Formula, Symmetry, System, experiment, Method, Remark, Result
ZrGeTe, P4/nmm, +2.4% uniaxial strain along [001], "unstrained ZrGeTe (tetragonal ZrSiS-type (PbFCl-type), P4/nmm): band gap 0 eV (metallic, no gap)", LDA, -, theoretical band gap 0.00 eV
Zr5Bi3As, P63/mcm, -, -, MACE-MPA-0 (machine-learned potential), -, bulk modulus 110 GPa
HfTiPb2O6, P4/mmm, at 8 GPa, -, r²SCAN, -, lattice constant a 3.995 Å; lattice constant c 7.915 Å; density 9.684 g/cm³; mean distance to the nearest neighbour 2.119 Å; shortest distance from O to its first shell of neighbours 1.899 Å; longest distance from O to its first shell of neighbours 2.059 Å
MgI2, P42/nmc, -, -, r²SCAN+D4, -, mean electron effective mass 0.30 m_e
rhombohedral perovskite AlLaO3, -, "+3% (11-20) biaxial strain, out-of-plane dimension fixed", -, LDA, without LO-TO splitting, highest zone-center phonon frequency 707 cm-1
AlGaIn2N4, P3m1, at 6 GPa, -, revPBE, -, volume 13.4 Å³/atom
antifluorite Rb2Te, -, -, -, LDA, -, volume 46.9 Å³/atom
γ-InSe, -, -1% [0001] uniaxial strain, "unstrained InSe (gamma (layered), R3m): highest zone-centre phonon 227 cm⁻¹ (Raman)", PBE+D3(BJ), without LO-TO splitting, highest zone-center phonon frequency 222 cm-1
CrCl3, R-3, constrained to the CrBr3 lattice, "unstrained CrCl3 (P3112): ordered moment 2.82 μB (for Cr, 4.2 K)", HSE06, -, largest spin moment on one atom 2.854 μB
Ag5LaBa2S6, C2/m, -, volume 23.47 Å³/atom (diffraction), CHGNet 0.3.0 (machine-learned potential), -, volume 24.6 Å³/atom
TiZrSn2O6, Amm2, -, -, MACE-MPA-0 (machine-learned potential), -, formation energy -2.49 eV/atom
Li2NaF3, P2/m, -, -, PBEsol, -, formation energy -2.83 eV/atom
spinel V2MgO4, -, -, "ordered moment 0.47 μB (for V, the component along c, at a low temperature, by neutron diffraction, on a single crystal)", HSE06, not the ground state, largest spin moment on one atom 1.534 μB
As3N5, Imm2, biaxially strained by +1.2% in the (100) plane, -, r²SCAN+rVV10, -, mean electron effective mass 0.26 m_e
LiBeAs, P63/mmc, -, -, PET-MAD-S 1.6 (machine-learned potential), -, elastic constant C44 17.72 GPa; Poisson's ratio (Hill average) 0.227; longitudinal speed of sound in a polycrystal 5.673 km/s; transverse speed of sound in a polycrystal 3.371 km/s; elastic Debye temperature 443.2 K
SnGe2Te3, Cm, biaxially strained by -3% in the (100) plane, -, PBE, -, "mean in-plane stress, positive in tension -3.204 GPa"